Simulation summary

Sb3O4F in P2/c, No. 13 was studied in DFT-HSE06, where its calculated least direct gap equals 3.75 eV.
Within DFT-HSE06, KTlS in P21/m is found to have a calculated band gap of 2.19 eV.
DyFe5Al7 in Imm2, No. 44 was studied in DFT-r2SCAN (remark: 4f moments left out), where its net magnetic moment equals 0.81 μB/atom. As measured, DyFe5Al7 (alloy, I4/mmm) has a saturation moment per atom of 0.1615 μB (2 K, magnetization along the easy [100] axis).
Within DFT-HSE06, CaFe2O4-type BaGd2O4 is found to have a calculated least direct gap of 4.70 eV, a calculated band gap with spin-orbit coupling of 4.68 eV, a density of 7.58 g/cm³ and an energy above competing phases of -18 meV/atom.